{"compound": "Ru-Rh-Co compound RuRh2Co", "space_group": "P4/mmm, no. 123", "method": "DFT (r2SCAN)", "remark": "doubtful", "volume per atom [Å³/atom]": 13.1}
{"compound": "cesium palladium hydride Cs2PdH2", "space_group": "I4/mmm, no. 139", "method": "DFT-PBEsol", "volume per atom [Å³/atom]": 25.5}
{"compound": "Yb-Au-In compound YbAuIn2", "space_group": "Cmcm, no. 63", "lab value": "volume = 23.16 Å³/atom (diffraction)", "method": "MACE-MPA-0 (machine-learned potential)", "volume per atom [Å³/atom]": 24.1}
{"compound": "Ni-Ag-Cu-Al compound NiAgCuAl4", "space_group": "Pm, no. 6", "method": "SevenNet-0 (machine-learned potential)", "volume per atom [Å³/atom]": 14.8}
{"compound": "MgHgSi2As4", "space_group": "Ama2, no. 40", "method": "DFT-PBEsol", "volume per atom [Å³/atom]": 23.9}
{"compound": "W2Se3Te", "space_group": "P2/m", "method": "DFT (LDA)", "volume per atom [Å³/atom]": 21.0}
{"compound": "ruthenium niobium oxide RuNbO4", "space_group": "P-42_1m, no. 113", "method": "SevenNet-0 (machine-learned potential)", "volume per atom [Å³/atom]": 11.6}
{"compound": "Al3Sc6InGa2N12", "space_group": "P-1, no. 2", "method": "PET-OMat-S (machine-learned potential)", "volume per atom [Å³/atom]": 10.6}
{"compound": "La5PAs4", "space_group": "Immm, no. 71", "method": "DFT-PBEsol", "volume per atom [Å³/atom]": 28.1}
{"compound": "AgAuSn8", "space_group": "P2/c", "method": "DFT (r2SCAN)", "volume per atom [Å³/atom]": 25.7}
{"compound": "zirconium rhodium germanide ZrRh3Ge2", "space_group": "P6_3/mmc, no. 194", "method": "DFT (r2SCAN)", "volume per atom [Å³/atom]": 15.3}
{"compound": "CdInGaGeN4", "space_group": "I-4", "method": "DFT-PBEsol", "volume per atom [Å³/atom]": 13.1}
{"compound": "PuCl3", "space_group": "P63/m", "lab value": "volume = 24.99 Å³/atom (diffraction)", "method": "DFT-PBEsol", "volume per atom [Å³/atom]": 23.9}
{"compound": "Ti4GeC2Bi", "space_group": "P-6m2", "method": "PET-OMat-S (machine-learned potential)", "volume per atom [Å³/atom]": 14.8}
{"compound": "Ba-Ca-Pt-Ga compound BaCaPt2Ga2", "space_group": "P-3m1, no. 164", "method": "r²SCAN+D3(BJ)", "volume per atom [Å³/atom]": 23.0}
{"compound": "TlSe-type InGaSe2", "method": "DFT-PBEsol", "volume per atom [Å³/atom]": 24.8}
{"compound": "Ta2CrMo2Fe", "space_group": "C2/m", "method": "SevenNet-0 (machine-learned potential)", "volume per atom [Å³/atom]": 15.2}
{"compound": "magnesium rhodium silicide MgRh2Si", "space_group": "Fm-3m, no. 225", "method": "r²SCAN+D3(BJ)", "volume per atom [Å³/atom]": 13.0}
{"compound": "Mn-Cr-Pt compound Mn3CrPt12", "space_group": "Im-3m, no. 229", "method": "DFT (LDA)", "volume per atom [Å³/atom]": 14.1}
{"compound": "Rb2PdBr3I", "space_group": "Amm2, no. 38", "method": "DFT-PBEsol", "volume per atom [Å³/atom]": 38.0}
{"compound": "Co-Ni-Ag compound CoNi4Ag3", "space_group": "Cmmm, no. 65", "method": "DFT (r2SCAN)", "volume per atom [Å³/atom]": 13.1}
{"compound": "Mg2STe", "space_group": "I-42d", "method": "DFT-PBEsol", "volume per atom [Å³/atom]": 27.4}
{"compound": "Ca-Li compound Ca5Li", "space_group": "P-1, no. 2", "method": "HISS", "volume per atom [Å³/atom]": 41.3}
{"compound": "Sb4TeSe3Br4", "space_group": "P3m1", "method": "rVV10", "volume per atom [Å³/atom]": 31.5}
{"compound": "cobalt silicide Co5Si3", "space_group": "Cmmm, no. 65", "method": "DFT (r2SCAN)", "remark": "doubtful", "volume per atom [Å³/atom]": 10.3}
{"compound": "Sc3As2S", "space_group": "C2/c, no. 15", "method": "PET-OMat-S (machine-learned potential)", "volume per atom [Å³/atom]": 19.7}
{"compound": "lithium rubidium molybdate", "space_group": "P6_3, no. 173", "method": "DFT (r2SCAN)", "volume per atom [Å³/atom]": 17.9}
{"compound": "Au-Ag compound Au3Ag", "space_group": "I4/mmm, no. 139", "method": "PET-MAD-S 1.6 (machine-learned potential)", "volume per atom [Å³/atom]": 17.7}
{"compound": "Ca-Au-In-Ga compound CaAuInGa", "space_group": "C2/m, no. 12", "method": "DFT (r2SCAN)", "volume per atom [Å³/atom]": 21.6}
{"compound": "Ca2AgAu3Ge2S4Se4", "space_group": "P2, no. 3", "method": "PET-MAD-S 1.6 (machine-learned potential)", "volume per atom [Å³/atom]": 25.1}
{"compound": "Pb3ZnSSe3", "space_group": "Amm2, no. 38", "method": "HSE12", "volume per atom [Å³/atom]": 27.9}
{"compound": "cadmium tin zinc telluride CdSnZn2Te4", "space_group": "I-4, no. 82", "method": "DFT (r2SCAN)", "volume per atom [Å³/atom]": 34.1}